Computed values

Mn$_{2}$FeCo$_{4}$Ni$_{5}$ (Pmm2) | MEAM (force field) | cell volume per atom 11.3 Å^3/atom
Ag2UF6 (P-62m, no. 189) | PBEsol+U | Debye characteristic temperature from elastic data 168.6 K
Li$_{4}$HF$_{3}$ (Pm$\bar{3}$m) | PET-MAD-S 1.6+D3(BJ) (machine-learned potential) | bulk elastic modulus 68 GPa
ordered Sc$_{0.625}$Ga$_{0.375}$N (C222) | DFT-PBEsol | harmonic mean of the directional hole effective masses 0.458 m_0 | energy relative to the ordered P2/m structure 10.56 meV/atom
MgZnSSe (Pm), (001)-plane biaxial strain: +0.8% | DFT-PBEsol | cell volume per atom 22.7 Å^3/atom
BaSrPdAg$_{3}$Ga$_{4}$ (I2$_{1}$2$_{1}$2$_{1}$), uniaxial [001] strain of +4.5% | DFT-r2SCAN | maximum first-shell Pd–neighbour separation r$_{max}$ 2.588 Å | avg. transverse strain ε$_{T}$ -1.851 %
ZnTiN$_{2}$ (P3m1) | r²SCAN+rVV10 | theoretical VBM–CBM gap 1.36 eV
Zn$_{6}$STe$_{5}$ (P3m1) | PET-OMat-S (machine-learned potential) | arithmetic mean of the Voigt and Reuss shear moduli 20.47 GPa | E$_{VRH}$ 53.29 GPa | elastic constant C$_{11}$ 73.14 GPa | elastic constant C$_{12}$ 35.13 GPa | elastic constant C$_{13}$ 24.26 GPa | elastic constant C$_{33}$ 89.05 GPa
Cr$_{2}$PdTe$_{6}$ (P$\bar{3}$1m), uniaxial [11$\bar{2}$0] strain of +1% | DFT-HSE06 | net magnetic moment μ 0.57 μB/atom
RhCo3 (P-6m2) | MACE-MPA-0 (machine-learned potential) | cell volume per atom 12.0 Å^3/atom
NbS (P$\bar{6}$m2), (0001)-plane biaxial strain: +0.75% | DFT-r2SCAN | electronic DOS in a window of about ±0.2 eV centered on the Fermi energy 0.614 states/eV per atom | mean magnitude of the group velocity on the Fermi surface 5.636 10⁵ m/s | strain energy E$_{s}$ 1.910 meV/atom | mean in-plane stress (negative in compression) 2.420 GPa
Pb$_{3}$SnS$_{4}$ (Pmm2), uniaxial [010] strain of -1.2% | rev-vdW-DF2 | cell volume per atom 26.0 Å^3/atom
TiMnFe$_{4}$ (F$\bar{4}$3m), [001]–[110] shear strain: +3.38% | DFT-r2SCAN (remark: doubtful) | theoretical VBM–CBM gap 0.00 eV
Rh$_{2}$In$_{2}$Sn (P$\bar{3}$m1) | HISS | cell volume per atom 18.7 Å^3/atom
VHfTaS6 (R3), on the lattice of VHfTaSe6 | v2-sregTM | electronic DOS in a window of about ±0.2 eV centered on the Fermi energy 0.566 states/eV per atom | spin polarisation in the vicinity of the Fermi level 99.97 % | maximum spin magnetic moment on a single atom 1.677 μ_B
AlBiO$_{3}$ (C2/m), (001)-plane biaxial strain: +2% | AM05 (remark: doubtful) | harmonic mean of the directional hole effective masses 2.086 m_0
Sb3Te4 (R-3m) | rev-vdW-DF2 | cell volume per atom 32.3 Å^3/atom
Pd$_{3}$Au$_{2}$AgIn$_{2}$ (R3m) | HISS | theoretical VBM–CBM gap 0.00 eV
MoP$_{2}$ (C2/m), uniaxial [001] strain of -2.4% | DFT-HSE06 | theoretical VBM–CBM gap 0.00 eV [expt.: unstrained MoP2 (orthorhombic Cmc21): band gap 0 eV (metallic, no gap)]
C$_{2}$H$_{6}$Cd (P2$_{1}$/c) | r²SCAN+D3(BJ) | cell volume per atom 10.0 Å^3/atom [expt.: volume 11.16 Å³/atom (150 K, diffraction)]
Ag$_{2}$PbS$_{3}$ (Cc) | DFT-r2SCAN | E$_{form}$ -0.17 eV atom⁻¹
KBiHfTiO$_{6}$ (F$\bar{4}$3m) | DFT-PBEsol | cell volume per atom 12.7 Å^3/atom
C$_{6}$H$_{9}$N$_{3}$S$_{2}$ (P2$_{1}$), (001)-plane biaxial strain: -3% | rVV10 (remark: doubtful) | harmonic mean of the directional hole effective masses 4.154 m_0
Li2Ta2SeTe3 (P3m1), at 1 GPa | DFT-r2SCAN | cell volume per atom 21.2 Å^3/atom